| Compound | Symmetry | Case | Functional | Volume [Å³ per atom] | observed |
|---|---|---|---|---|---|
| Bi2O2Se | I4/mmm | at 5 GPa | mBEEF | 17.6 | Bi2O2Se (I4/mmm) at ambient pressure: volume = 18.49 Å³/atom (diffraction) |
| wurtzite ZnO | P6$_{3}$mc | (10-10) in-plane biaxial strain of -0.75% | GGA-PBEsol | 11.7 | unstrained ZnO (P63mc): volume = 11.80 Å³/atom (diffraction) |
| ordered GaP$_{0.75}$Sb$_{0.25}$ | P-43m | - | GFN1-xTB (tight binding) | 23.9 | - |
| Ca2PdAgP2 | P-6m2 | - | SCAN | 20.2 | - |
| NaAg$_{3}$ZrS$_{4}$ | P-43m | - | HSE | 25.8 | - |
| MgIn$_{2}$GeN$_{4}$ | I-42m | - | r²SCAN | 13.6 | - |
| YNiHgGe$_{2}$ | I-4m2 | (001) in-plane biaxial strain of +2.25% | WC | 18.6 | - |
| ordered Pb$_{2}$BeS$_{1.5}$Se$_{1.5}$ | C2/m | - | GGA-PBEsol | 25.8 | - |
| TiTaSi2 | Immm | - | GGA-PBEsol | 14.8 | - |
| ordered Ba$_{0.5}$Sr$_{0.5}$HfO$_{3}$ | Imm2 | - | DFT-LDA | 13.5 | - |
| Au2S | Pn-3m | - | r²SCAN | 24.5 | volume = 21.09 Å³/atom (diffraction) |
| MoW3S12 | P4 | - | HSE06+D3 | 24.1 | - |
| CsRb2LaI6 | R3 | - | PET-MAD-S 1.6+D3(BJ) (machine-learned potential) | 53.5 | - |
| InS | R-3m | - | rev-vdW-DF2 | 26.7 | InS (Pnnm): volume = 23.29 Å³/atom (diffraction) |
| ordered Si$_{0.5}$Sn$_{0.5}$ | P6$_{3}$mc | (0001) in-plane biaxial strain of +1% | GFN1-xTB (tight binding) | 27.8 | - |
| PtPbF$_{6}$ | R-3 | - | PET-MAD-S 1.6 (machine-learned potential) | 15.7 | - |